First-principles data

* CdHg3Te4 (I-42m): LDA volume 33.5 Å³ per atom
* CsCl-type MnRh: MS2 volume 13.7 Å³ per atom [measured: volume 14.20 Å³/atom (diffraction)]